DFT results

Formula, Symmetry, lab value, Functional, Result
YNiAl6, "P4/mmm, No. 123", -, r2SCAN, mean imaginary part of the interband dielectric function from 800 to 2500 nm 36
LiAgPuCl6, "P-31c, No. 163", -, r2SCAN+U, per-atom electron population of the occupied Ag(4d) states 9.9; band center ε_4d − E_VBM of occupied Ag states -1.41 eV; per-atom electron population of the occupied Pu(6d) states 2.2; per-atom electron population of the occupied Pu(5f) states 4.8; band center ε_5f − E_VBM of occupied Pu states -2.06 eV; per-atom electron population of the occupied Cl(3p) states 5.4
Sc5CN4, "I4/m, No. 87", -, r2SCAN, 11 component of the elastic stiffness tensor in Voigt notation 377 GPa; 12 component of the elastic stiffness tensor in Voigt notation 107 GPa; 13 component of the elastic stiffness tensor in Voigt notation 114 GPa; 33 component of the elastic stiffness tensor in Voigt notation 381 GPa; 44 component of the elastic stiffness tensor in Voigt notation 144 GPa; 66 component of the elastic stiffness tensor in Voigt notation 141 GPa
AcCoNbO6, "C2, No. 5", -, HSE06, calculated minimum vertical gap between the valence and conduction bands 3.16 eV; calculated band-gap energy (incl. SOC) 3.04 eV
K2PuW3O12, "R-3m, No. 166", -, r2SCAN, "effective hole mass parallel to the ab plane 7.4 mₑ; c-axis hole mass m_h,c 1.7 mₑ"
Rb2Ga2Si3O10, "C2, No. 5", -, r2SCAN, volume per atom 15.4 Å3/atom
Ni3MnTe8, "C2/m, No. 12", -, r2SCAN+rVV10, calculated band-gap energy (incl. SOC) 0.00 eV
Ge2PoO6, "P-31m, No. 162", -, r2SCAN shifted to the HSE06 gap+SOC, RI (long-wavelength limit) 2.32; ε_∞ 5.36; refractive index n (λ = 589 nm) 2.46; static electronic birefringence 0.048; birefringence at 589 nm 0.058; ν_d 9.3
Tl4Nd3BiS8, "R-3m, No. 166", -, r2SCAN+rVV10, "effective hole mass parallel to the ab plane 0.51 mₑ; c-axis hole mass m_h,c 0.26 mₑ"
Sc4WRu5, "P4/mmm, No. 123", -, r2SCAN, formation enthalpy -0.48 eV per atom
Mo6Co7, R-3m, -, r2SCAN, unscreened plasma frequency 2.70 eV; Fermi velocity v_F (rms) 2.06 ×10⁵ m/s; resistivity–mean free path product (ρλ) 16.0 ×10⁻¹⁶ Ω m²; lowest plasma frequency ω_p 2.47 eV; maximum plasma frequency 2.81 eV; ρ × λ (best axis) 14.8 ×10⁻¹⁶ Ω m²
NiNF, "P-3m1, No. 164", -, r2SCAN+rVV10, E_hull 152 meV/atom; cohesive energy of the solid 4.53 eV per atom; volumetric mass density 5.20 g/cm3
Ba2GdSbO6, R-3, -, r2SCAN, Sb–O nearest-neighbor distance 1.99 angstrom; Gd–O nearest-neighbor distance 2.26 angstrom; Ba–O nearest-neighbor distance 2.87 angstrom
Sc4RhCu2Zn, "R-3m, No. 166", -, r2SCAN, reflectance dip wavelength 420 nm; reflectance at the dip minimum 35 %
Nd2Zn17, "R-3m, No. 166", volume = 16.47 Å³/atom (diffraction), r2SCAN, volume per atom 15.9 Å3/atom
CsCoAmS3, "Cmcm, No. 63", -, r2SCAN+rVV10, DOS at the Fermi level 0.39 per eV per atom